Simulation summary

| compound | symmetry | system | functional | remark | result | experiment |
|---|---|---|---|---|---|---|
| triclinic LaCu2Zn10 | P-1 | - | DFT-r2SCAN | - | density of states within about 0.4 eV of the Fermi level 0.322 states/eV per atom | - |
| BeGePAs | I212121 | neutral P vacancy, 64-atom cell, from the pure elements | DFT-HSE06 | doubtful: it includes the strain energy of another functional's geometry | defect formation energy 2.98 eV | - |
| monoclinic Mn3Ga | P2_1/m | - | DFT-PBEsol | doubtful | density of states within about 0.4 eV of the Fermi level 1.018 states/eV per atom; spin polarisation near the Fermi level 0.17 %; largest spin moment on one atom 2.197 μB | Mn3Ga (I4/mmm): ordered moment 2 μB (powder, for Mn, neutron diffraction) |
| tetragonal YPd5Si | P4/mmm | substitutional Cu on the Pd site (Cu_Pd) (12-fold site), 1 out of 20 | DFT-HSE06 | - | substitution energy 1.36 eV | - |
| trigonal Ba6RhSb2 | P31m | neutral missing Ba atom (v_Ba) (12-fold site), cell size N_atoms = 27 | DFT-PBEsol | - | mean outward shift of the defect site's first shell of neighbours -0.033 Å; largest shift of a host atom 0.673 Å | - |
| Ba2Cu4Zn5 | C2/m | - | PET-OMat-S (machine-learned potential) | - | volume 21.2 Å³/atom | - |
| MgC2 | P42/mnm | (110) surface, 13.9 Å film | r2SCAN+rVV10 | - | ionization energy 6.62 eV | - |
| tetragonal Cs2TeCl4Br2 | I4/mmm | - | DFT-PBEsol | - | computed smallest direct gap 2.523 eV | - |
| TaSi2 | P3112 | - | HISS | - | density of states within about 0.4 eV of the Fermi level 0.233 states/eV per atom | - |
| triclinic In2Al2AsSb3 | P1 | neutral Sb on the As site (Sb_As), 32-atom supercell, elemental reference states | r2SCAN+D4 | doubtful: it includes the strain energy of another functional's geometry | defect formation energy 0.29 eV | - |
| rhombohedral RbK2Ag3Sb2 | R-3m | neutral missing Rb atom (v_Rb), 32-atom supercell, elemental reference states | DFT-PBEsol | - | defect formation energy 2.08 eV | - |
| monoclinic MgCu2SiS2Se2 | C2 | neutral Si on the Mg site (Si_Mg), cell size N_atoms = 32 | HISS | - | computed widest gap near the Fermi level 0.833 eV; computed gap between filled and empty levels 0.833 eV | - |
| tetragonal Ca2Rh3CuSb4 | P-4m2 | neutral missing Sb atom (v_Sb) (site 2 of 3), cell size N_atoms = 30 | DFT-r2SCAN | - | mean outward shift of the defect site's first shell of neighbours -0.031 Å; largest shift of a host atom 0.150 Å | - |
| tetragonal Sc4RuZn | P4/mmm | - | HSE12s | - | computed band gap 0.00 eV | - |
| orthorhombic ordered Ge0.9375Si0.0625 | Fmm2 | - | SOGGA | - | computed gap between filled and empty levels 0.123 eV | - |
| rhombohedral NaYTl2Cl6 | R-3 | - | DFT-HSE06 | - | computed band gap 5.31 eV | - |
| hexagonal SrAuP | P6_3/mmc | substitutional Cd on the Au site (Cd_Au), 1 out of 8 | DFT-HSE06 | - | computed gap between filled and empty levels 0.000 eV | - |
| Cs2SeTeS | Cc | - | DFT (LDA) | doubtful: it includes the strain energy of another functional's geometry | energy of mixing from Cs2SeS2 and Cs2SeTe2 in the Cmc21 structure 21.93 meV/atom | - |
| orthorhombic ordered GaSe0.5S0.5 | Pmn2_1 | substitutional As on the Se site (As_Se) (site 1 of 2), 1 out of 8 | DD-RSH-CAM | - | computed widest gap near the Fermi level 1.298 eV; computed gap between filled and empty levels 0.000 eV | - |
| orthorhombic In8Ge2Sb4SeS | Amm2 | - | BEEF-vdW | doubtful: it includes the strain energy of another functional's geometry | energy of mixing from In4GeSb2Se and In4GeSb2S in the I-42m structure 0.783 meV/atom | - |
| TiPt2Al4 | R-3m | - | DFT-PBEsol | - | net moment 0.09 μB/atom | - |
| alpha-lead dioxide(010) surface | Pbcn | 11.9 Å thick film | r2SCAN+rVV10 | - | computed smallest direct gap 0.590 eV | - |
| monoclinic KCaBrI2(010) surface | P2_1/m | 9.2 Å thick film | SCAN+rVV10 | doubtful: it includes the strain energy of another functional's geometry | surface energy 0.26 J/m2 | - |
| cubic Na3TeH | Pm-3m | - | DFT (LDA) | - | computed widest gap near the Fermi level 2.346 eV; computed gap between filled and empty levels 2.346 eV | - |
| monoclinic Sc3GaAl4N8 | Cm | substitutional Ti on the Sc site (Ti_Sc) (site 1 of 3), 1 out of 6 | DFT-HSE06 | - | lattice constant a 20.99 Å; lattice constant b 3.257 Å; lattice constant c 5.720 Å; mean distance from the doped site to its 4 nearest neighbours 2.027 Å; change in volume per atom -0.770 % | - |
| tetragonal SrRhZn(100) surface | P4/nmm | 11.2 Å thick film | DFT-PBEsol | doubtful | density of states within about 0.2 eV of the Fermi level 0.523 states/eV per atom | - |
| hexagonal Mg3Y3CuSi2 | P-62m | substitutional La on the Y site (La_Y), 1 out of 9 | HISS | - | density of states within about 0.4 eV of the Fermi level 0.248 states/eV per atom | - |
| tetragonal HfTiMoCu(110) surface | P4mm | 4.6 Å thick film | r2SCAN+SOC | - | density of states within about 0.2 eV of the Fermi level 0.979 states/eV per atom | - |
| Ca2PbBr6 | - | neutral missing Br atom (v_Br) (next to 1 Ca and 2 Pb) in a sheet, cell size N_atoms = 27 | r2SCAN+rVV10 | - | computed widest gap near the Fermi level 2.098 eV; computed gap between filled and empty levels 0.858 eV | - |
| monoclinic Nb3S | C2 | - | DFT-PBEsol | - | density of states within about 0.4 eV of the Fermi level 0.630 states/eV per atom | - |
| tetragonal Y2CoZn(110) surface | P4/mmm | 9.6 Å thick film | DFT-r2SCAN | - | density of states within about 0.2 eV of the Fermi level 0.808 states/eV per atom; spin polarisation near the Fermi level -18.46 %; largest spin moment on one atom 1.453 μB | - |
| triclinic Fe8Pt6CoPd | P-1 | - | DFT-PBEsol | - | energy of formation -0.14 eV/atom | - |